DFT results

[r2SCAN+SOC] YZr2N3 (space group No. 164): average volume per atom = 12.8 Å3/atom
[SevenNet-l3i5 (machine-learned potential)] barium metatantalate (space group No. 162), +1.5% biaxial strain in the (11-20) plane: average volume per atom = 16.4 Å3/atom
[LDA] HfTiMoPd (space group P4mm): average volume per atom = 16.0 Å3/atom
[PET-MAD-S 1.6 (machine-learned potential)] KBrF2 (space group No. 12): average volume per atom = 23.1 Å3/atom
[rev-vdW-DF2] CuAgCdSiS2Te2 (space group No. 5): average volume per atom = 25.5 Å3/atom
[PBEsol] Mg2ZnCdS4 (space group No. 82): average volume per atom = 22.2 Å3/atom
[CHGNet 0.3.0 (machine-learned potential)] W8Hg (space group I4/mmm), +3.6% uniaxial strain along [001]: average volume per atom = 16.6 Å3/atom
[PBEsol] In4PAs2Sb (space group No. 115): average volume per atom = 29.0 Å3/atom
[optPBE-vdW] IrNiCu4 (space group No. 123): average volume per atom = 12.5 Å3/atom
[SOGGA] WNbO4 (space group No. 44): average volume per atom = 16.4 Å3/atom
[r2SCAN+D3(BJ)-ATM] Na6OTe2 (space group No. 164): average volume per atom = 22.6 Å3/atom
[PET-OMAD-S (machine-learned potential)] Ga5N3P2 (space group No. 166): average volume per atom = 12.0 Å3/atom
[LDA] Ir2CoCuAl4 (space group No. 21): average volume per atom = 12.8 Å3/atom
[PET-MAD-S 1.6 (machine-learned potential)] MoRu2Zn (space group No. 225), at 10 GPa: average volume per atom = 13.5 Å3/atom
[PBEsol] low quartz (silica), +0.5% uniaxial strain along [0001]: average volume per atom = 12.9 Å3/atom [observed: unstrained SiO2 (P3221): volume 12.56 Å³/atom (diffraction)]
[r2SCAN+SOC] KAgAcScSe4 (space group No. 10): average volume per atom = 27.5 Å3/atom